## Cs4RbKAs2 [P-6m2]
PBEsol+D3(BJ) results
theoretical band gap Eg: 0.00 eV

## HfZr₂TiO₈ [C222], biaxially strained by +1.5% in the (010) plane
LDA results
strain-induced change in total energy: 5.260 meV per atom
average in-plane stress (tensile positive): 4.303 GPa

## La2FeAlO6 [C2/m], +3% biaxial strain in the (001) plane
MACE-MPA-0 (machine-learned potential) results
atomic volume: 12.3 Å^3/atom

## Ti₂ZrPd₄Ge₂Si₂ [Immm]
GGA-PBEsol results
volumetric mass density: 7.993 g/cm3
average distance from each atom to its closest neighbor: 2.519 Å
unit cell dimension a: 3.839 Å
lattice parameter b: 6.819 Å
unit-cell edge length c: 12.92 Å
mean Ti-site bond distance (CN = 13): 2.871 Å

## YLuC₃N₆ [R3], using the LuScC₃N₆ cell parameters
DD-RSH-CAM results
onset energy of strong light absorption (abs. coeff. 10/μm): 6.303 eV
reflectance at 589 nm: 9.542 %
refractive index n (λ = 589 nm): 1.894
optical constant k at λ = 589 nm: 0.000
refractive index n (λ = 193 nm): 2.935
optical constant k at λ = 193 nm: 0.398

## Hg4AgCuAl2 [R-3m]
PET-OMat-S (machine-learned potential) results
remark: without LO-TO splitting
highest optical phonon frequency at Γ: 157 cm⁻¹

## cubic lanthanum aluminate
revTPSS results
atomic volume: 10.9 Å^3/atom
experiment: volume = 11.11 Å³/atom (diffraction)

## antiperovskite Ba₃SnO [Pm3̄m], -1.5% strain applied along the [001] axis
WC results
remark: without LO-TO splitting
highest optical phonon frequency at Γ: 206 cm⁻¹

## MgCd₂HgS₄ [I4̄2m]
HSE06 results
theoretical band gap Eg: 2.22 eV

## LaGa₃ [I4/mmm]
GGA-PBEsol results
density of states N(E) averaged over approximately EF ± 0.4 eV: 0.570 states/eV per atom

## Zr₅Sn₂C₃ [R3̄m]
r²SCAN results
volumetric mass density: 7.092 g/cm3
average distance from each atom to its closest neighbor: 2.464 Å
unit cell dimension a: 3.374 Å
unit-cell edge length c: 51.99 Å
mean Sn-site bond distance (CN = 12): 3.242 Å

## Cu₃BiO₄ [P6₃/mmc]
rev-vdW-DF2 results
remark: doubtful
net magnetic moment μ: 0.20 μ_B/atom